Formula  Symmetry  System  experiment  Functional  Remark  Result
GaAlN2  R3m, no. 160  -1% biaxial strain in the (0001) plane  -  DFT (r2SCAN)  -  total energy per atom referenced to zero strain 3.590 meV per atom; average in-plane stress (σ_xx + σ_yy)/2 (tensile > 0) -5.082 GPa
orthorhombic tridymite (SiO2)  C2221, no. 20  -1% biaxial strain in the (001) plane  unstrained SiO2 (P42/mnm): optical gap = 8.75 eV (single crystal, 290 K, optical absorption threshold)  DFT-PBEsol  -  theoretical E_g^dir 5.646 eV
BaPt2Li4  I4/mmm, no. 139  -  -  SCAN  -  density of electronic states g(E) within roughly 0.2 eV on either side of the Fermi level 0.490 states/eV per atom
CaGe2O5  P-1, no. 2  -  CaGe2O5 (phase not stated): static permittivity = 10.9 (ceramic, at 10 GHz)  DFT-PBEsol  -  low-frequency dielectric constant 12.3
SO2  Aea2, no. 41  at 3 GPa  SO2 (Aea2) at ambient pressure: volume = 18.45 Å³/atom (143 K, diffraction)  rev-vdW-DF2  -  volume 15.0 Å³/atom
BaSrPb4Te6  C2/m  -2.4% uniaxial strain along [010]  -  DFT-PBEsol  -  softest optical mode frequency at q = 0 (negative if unstable) 32.10 cm⁻¹
NbAu5  P2/m, no. 10  -  -  DFT (r2SCAN)  -  volume 17.6 Å³/atom
PdNiSi2  Cm, no. 8  -  -  MACE-MPA-0 (machine-learned potential)  -  E_f -0.36 eV/atom
GaAl3N4  P-43m, no. 215  -  Al0.75Ga0.25N (alloy, wurtzite, P63mc): band gap = 5.25 eV (film, 300 K, deep-UV photoluminescence)  GW (G0W0 from r²SCAN)  -  theoretical E_g^dir 4.922 eV
W2B  I4/mcm, no. 140  -  -  DFT-PBEsol  -  density of electronic states g(E) within roughly 0.4 eV on either side of the Fermi level 0.543 states/eV per atom
In2Ga3AlP6  P3m1, no. 156  -  -  DFT (r2SCAN)  -  volume 22.1 Å³/atom
Ti2Ir3RhSn2  C222, no. 21  -  -  PET-MAD-S 1.6 (machine-learned potential)  -  compression modulus 205 GPa
Ga2AlPAs2  I-4m2, no. 119  -  -  PBEsol+D3(BJ)+SOC  -  directionally averaged hole effective mass (harmonic mean) 0.165 m₀
ScGaAlN3  P3m1, no. 156  -1% uniaxial strain along [1-100]  -  DFT (r2SCAN)  without LO-TO splitting  top zone-centre optical mode 730 cm⁻¹
ScMo5  C2/m, no. 12  at 12 GPa  -  r²SCAN+D3(BJ)  -  volume 15.2 Å³/atom
Sr2Na2AsPO8  Amm2, no. 38  -  -  r²SCAN+D3(BJ)  -  theoretical E_g^dir 4.399 eV